Calculated properties

| Formula | Symmetry | System | experiment | Functional | Atomic volume [Å^3/atom] |
|---|---|---|---|---|---|
| A15 V₃Sb | Pm3̄n, cubic | - | volume = 14.71 Å³/atom (diffraction) | hybrid DFT (HSE06) | 14 |
| AuIn2SbTe2 | I-4m2 | - | - | TM | 33 |
| MgPt3Ag2 | P-3m1 | - | - | hybrid DFT (HSE06) | 16 |
| MoRh2Al | P4/mmm | - | - | OFR2 | 14 |
| Ba2 Ca2 O1 P2 | I4/mmm, tetragonal | - | - | WC | 25 |
| InScCu2 | Immm | - | InScCu2 (Fm-3m): volume = 16.09 Å³/atom (diffraction) | hybrid DFT (HSE06) | 16 |
| fluorite-type strontium dichloride | - | (111) biaxial strain, ε = +2.4% | unstrained SrCl2 (Fm-3m): volume = 28.30 Å³/atom (diffraction) | DFT-PBEsol | 28 |
| HgCd2S2Te | P3m1 | - | - | WC | 28 |
| MgY2Rh2 | Immm | at 3 GPa | - | DFT-PBEsol | 20 |
| RbHS | Cmcm | at 4.5 GPa | - | PET-OMat-S+D3(BJ) (machine-learned potential) | 20 |
| C1 N3 Ta4 | P2/m, monoclinic | - | - | BEEF-vdW | 11 |
| Al4 As1 P3 | P4̄m2, tetragonal | (001) biaxial strain, ε = +2% | - | DFT-PBEsol | 21 |